First-principles data

Q: What does PBE give for rhombohedral InAlO₃ [R-3]?
A: The mean electron mass is 0.26 electron masses.

Q: What does PBEsol give for orthorhombic SnPtS₄ [Imma] (applied [100]–[010] shear of +1.5%) (remark: doubtful)?
A: The mean electron mass is 0.44 electron masses.

Q: What does PBE give for BaCaTi2O6 [P4/mmm] (+1.8% shear strain between [110] and [001])?
A: The mean electron mass is 0.60 electron masses.

Q: What does PBEsol give for PbGeSi2O8 [P3m1]?
A: The mean electron mass is 0.64 electron masses.

Task: estimate the PBEsol result for monoclinic Y₂Sc₂AlInN₆ [P2/m] (under biaxial strain of -4.5% in the (001) plane) (remark: doubtful: the gap is so narrow that the bands may be inverted).
Answer: mean electron mass 0.33 electron masses

Q: What does GLLB-SC give for trigonal SnGeSi₂O₈ [P3]?
A: The mean electron mass is 0.74 electron masses.

Task: estimate the PBEsol result for alpha-Ga₂O₃ (+2% [0001] uniaxial strain).
Answer: mean electron mass 0.22 electron masses
As measured, Ga2O3 (alpha (corundum, rhombohedral), R-3c) has an electron mass of 0.316 m_e (film, along c, infrared ellipsometry).

Q: What does LDA give for cubic Ba₃SrTe₄ [Pm-3m] (+2% [110] uniaxial strain, lateral dimensions fixed)?
A: The mean electron mass is 0.29 electron masses.

Task: estimate the r2SCAN result for rock-salt RbBr (under biaxial strain of -1% in the (001) plane).
Answer: mean electron mass 0.37 electron masses

Q: What does PBE give for orthorhombic WMoO₆ [Cmmm] (remark: doubtful: the gap is so narrow that the bands may be inverted)?
A: The mean electron mass is 0.23 electron masses.

Q: What does optB88-vdW give for tetragonal ScH₂F [P4/mmm]?
A: The mean electron mass is 0.99 electron masses.

Task: estimate the WC result for a sheet of TiHf2S4Se2 (remark: doubtful).
Answer: mean electron mass 0.46 electron masses

Task: estimate the PBE result for orthorhombic GeSc₂SeTe₃ [Imm2] ((100) in-plane biaxial strain of +4.5%, no out-of-plane cell relaxation).
Answer: mean electron mass 0.52 electron masses

Task: estimate the PBEsol result for tetragonal SnCdO₂ [P4mm].
Answer: mean electron mass 0.36 electron masses

Q: What does GFN1-xTB (tight binding) give for trigonal SnSi₅C₆ [P3m1]?
A: The mean electron mass is 0.83 electron masses.

Task: estimate the PBEsol result for phenacite-type Ge₃N₄ (under biaxial strain of +1% in the (0001) plane).
Answer: mean electron mass 0.23 electron masses